Calculated properties

[HSE06] Er3Cu3Sb4 (erbium copper antimonide) (I-43d) (remark: 4f levels left out): theoretical direct band gap = 0.73 eV, theoretical E_gap with SO coupling = 0.55 eV
[HSE06] Li2BaHfS4 (lithium barium hafnium sulfide) (I-42m): theoretical direct band gap = 4.05 eV
[HSE06] Cu3PSe4 (Pmn21): theoretical direct band gap = 1.30 eV, theoretical E_gap with SO coupling = 1.25 eV, density = 5.37 g/cm³, energy above the lowest-energy combination of other phases = -65 meV per atom; vs measured: band gap 1.35 eV (optical band gap)
[HSE06] Ba8SnO6 (barium tin oxide) (Amm2): theoretical direct band gap = 0.12 eV
[HSE06] Rb2AgTbCl6 (rubidium silver terbium chloride) (Fm-3m) (remark: 4f levels left out): theoretical direct band gap = 5.60 eV
[HSE06] Sc4Hf3O12 (scandium hafnium oxide) (P-1): theoretical direct band gap = 6.09 eV, theoretical E_gap with SO coupling = 6.01 eV
[HSE06] TmBiS3 (thulium bismuth sulfide) (P213) (remark: 4f levels left out): theoretical direct band gap = 2.89 eV
[HSE06] double perovskite Sr2ZnWO6 (P21/c): theoretical direct band gap = 4.79 eV